Calculated properties

We ran r²SCAN+U on PbCu$_6$MnW$_8$O$_{32}$ [C2, No. 5] and found that its bulk modulus is 134 GPa. We ran r2SCAN meta-GGA on a (010)-oriented surface of PtIn$_{14}$Ge$_6$S$_{28}$ [P-1, No. 2] and found that its surface energy is 0.23 J/m². We ran r2SCAN meta-GGA on ScZrPd2 [Fm-3m] and found that its density is 7.93 g/cm³, its energy above competing phases is 56 meV/atom, its cohesive energy is 5.22 eV/atom and its states at Fermi level is 0.81 per eV per atom. We ran HSE06 hybrid DFT on Ag$_3$Si$_8$H$_8$I$_3$ [P321, No. 150] and found that its calculated least direct gap is 2.55 eV. When Ba3In2Sn2Cl2 [P63/mmc] is calculated with r²SCAN+rVV10, the bulk modulus is 36 GPa. We ran r²SCAN+rVV10 on BaLa$_7$SbAs$_5$S$_2$ [Pmma, No. 51] and found that its volume is 29.9 Å³ per atom. Experimentally, BiPtTe (maslovite, Pa-3) has a density of 11.81 g/cm³ (calculated from X-ray cell). When BiPtTe [P3m1, No. 156] is calculated with r2SCAN meta-GGA, the density is 11.07 g/cm³, the energy above competing phases is -3 meV/atom, the cohesive energy is 3.77 eV/atom and the states at Fermi level is 0.45 per eV per atom. We ran r2SCAN meta-GGA on N on O's site in AlPaO4 [I41/amd] and found that its room-temperature width of the acceptor's emission band is 0.70 eV. We ran r²SCAN+rVV10 on Y2HfS5 [Pnma] and found that its density is 5.36 g/cm³, its energy above competing phases is -13 meV/atom and its cohesive energy is 6.05 eV/atom. We ran r²SCAN+rVV10 on Rb$_3$As$_2$Br$_9$ [P-3m1, No. 164] and found that its bulk modulus is 18 GPa. We ran r²SCAN+rVV10 on the (110) surface of Rh2InAl [P4/mmm] and found that its work function is 4.69 eV. We ran r2SCAN meta-GGA on Sm$_3$BCN$_4$ [Imm2, No. 44] and found that its formation energy is -1.38 eV per atom. When Ca$_{15}$Tc(O$_2$)$_{16}$ [I4/mmm, No. 139] is calculated with r2SCAN meta-GGA, the calculated band gap is 1.69 eV. We ran r²SCAN+rVV10 on Rh$_3$Pb$_2$Sn [P6/mmm, No. 191] and found that its density is 11.52 g/cm³, its cohesive energy is 4.73 eV/atom and its states at Fermi level is 0.302 per eV per atom. We ran r2SCAN meta-GGA on Ni$_3$Pt$_2$Be$_4$ [I4/mmm, No. 139] and found that its density is 10.98 g/cm³, its energy above competing phases is 81 meV/atom, its cohesive energy is 5.00 eV/atom and its states at Fermi level is 0.38 per eV per atom. We ran HSE06 hybrid DFT on CoTi3O7 [P-1] and found that its calculated least direct gap is 3.05 eV. When PdRhSe2S2 [Pca21] is calculated with r2SCAN meta-GGA, the bulk modulus is 51 GPa. When Sr$_6$Pb$_{12}$(OH)$_4$S$_{15}$Br$_2$ [C2/m, No. 12] is calculated with DD-r²SCANH with spin-orbit coupling, the calculated band gap is 1.24 eV. When Cu$_8$Ni$_4$Fe$_3$AlS$_{16}$ [I-42m, No. 121] is calculated with r2SCAN meta-GGA, the shear modulus is 28 GPa and the Young's modulus is 76 GPa. When Hf$_{12}$AgC$_8$S$_8$ [R-3m, No. 166] is calculated with r2SCAN meta-GGA, the net magnetic moment is 0.00 μB per atom. When a neutral Mn vacancy in MnCo$_4$Al$_5$ [P4/mmm, No. 123] (Mn-rich) is calculated with r2SCAN meta-GGA, the formation energy is 1.10 eV. We ran r²SCAN+rVV10 on CsPt$_6$Te$_2$ [Fmmm, No. 69] and found that its volume is 22.6 Å³ per atom. When a (110)-oriented surface of Mo$_3$Zn$_2$N [P4$_1$32, No. 213] is calculated with r2SCAN meta-GGA, the surface energy is 2.27 J/m². We ran r2SCAN meta-GGA on MnCoGe [Pnma] and found that its bulk modulus is 152 GPa. When KSr$_3$Pb$_3$Cl$_{13}$ [R3, No. 146] is calculated with an optimally tuned hybrid (PBE-based), the tuned share of exact exchange at short range is 44.9 % and the spread of the Wannier function that it's tuned on is 1.44 Å². We ran r2SCAN meta-GGA on KTi9NbGa26O5 [I4mm, no. 107] and found that its calculated band gap is 0.00 eV. Experiment gives GdAlO3 (Pnma) a volume of 10.38 Å³/atom (295 K, diffraction). We ran r2SCAN meta-GGA on gadolinium aluminate (GdAlO$_3$) [Ia-3, No. 206] and found that its volume is 12.0 Å³ per atom. We ran r2SCAN meta-GGA on a (10-10)-oriented surface of Li$_3$LaN$_2$ [P-3m1, No. 164] and found that its surface energy is 0.48 J/m². We ran r2SCAN meta-GGA on Cu$_6$PtO$_8$ [C2/m, No. 12] and found that its bulk modulus is 63 GPa. When Ir$_2$GeSb [P2$_1$/m, No. 11] is calculated with r2SCAN meta-GGA, the formation energy is -0.29 eV per atom. When MoCrAl$_4$ [F222, No. 22] is calculated with r2SCAN meta-GGA, the density is 4.69 g/cm³, the energy above competing phases is 125 meV/atom, the cohesive energy is 4.10 eV/atom and the states at Fermi level is 0.31 per eV per atom. When La$_2$CuGaO$_6$ [R-3, No. 148] is calculated with r2SCAN meta-GGA, the formation energy is -2.58 eV per atom.